Within r2SCAN meta-GGA, SrCa2Sb2 in P-3m1, No. 164 is found to have a calculated lowest direct band-gap energy E_dir of 2.198 eV.
Within HSE06 hybrid DFT, Ca2Pd3Al in R-3m, No. 166 (remark: without LO-TO splitting) is found to have a highest phonon wavenumber at q = 0 (without LO–TO splitting) of 279 cm-1.
BaAg3Ge in I4mm, No. 107 was studied in HISS, where its incompressibility equals 53 GPa.
YScAuAg in F-43m was studied in DFT (PBEsol), where its electronic density of states near the Fermi level (within about 0.2 eV) equals 0.756 states/eV per atom, its Fermi velocity averaged over the Fermi surface equals 4.013 10⁵ m/s, its GH equals 24.67 GPa, its Hill-averaged Young's modulus equals 68.06 GPa, its elastic modulus C11 equals 125.1 GPa and its elastic modulus C12 equals 78.20 GPa.
ordered CdS0.75Te0.25 in Cm, No. 8 was studied in PET-OMAD-S (machine-learned potential), where its enthalpy of formation equals -0.54 eV atom⁻¹.
Within r2SCAN+rVV10, Ni5Au in P4/mmm, No. 123 is found to have an enthalpy of formation of 0.11 eV atom⁻¹.
Ta4Pt in Fmmm, No. 69 was studied in DFT (PBEsol), where its average volume per atom equals 17.1 Å3/atom.
Cd3Zn2STe4 in Cm (-3.6% biaxial strain in the (010) plane) was studied in DFT (PBEsol) (remark: without LO-TO splitting), where its highest phonon wavenumber at q = 0 (without LO–TO splitting) equals 307 cm-1.
gamma2′-AuCd was studied in BEEF-vdW (remark: doubtful: it relaxed to a cell whose proportions differ from the given one's by over 8%), where its average volume per atom equals 20.2 Å3/atom. As measured, it has a volume of 18.27 Å³/atom (diffraction).
Within MACE-MPA-0 (machine-learned potential), HfPtSn2S8 in C2/m, No. 12 is found to have a GH of 22.06 GPa, a Hill-averaged Young's modulus of 56.09 GPa, a Poisson's ratio νH in the Hill approximation of 0.271, a polycrystalline P-wave velocity of 3.675 km s⁻¹, a speed of sound (shear waves, polycrystal) of 2.060 km s⁻¹ and a θD^el of 239.7 K.
ordered In0.25Ga0.25Al0.5N in Cm, No. 8 was studied in r2SCAN meta-GGA, where its average nearest-neighbor distance at the 4-coordinate N site equals 1.977 Å.
Ta4Cr3 in P6/mmm (+3.6% uniaxial strain along [0001], other dimensions held) was studied in HSE06 hybrid DFT (remark: without LO-TO splitting), where its highest phonon wavenumber at q = 0 (without LO–TO splitting) equals 303 cm-1.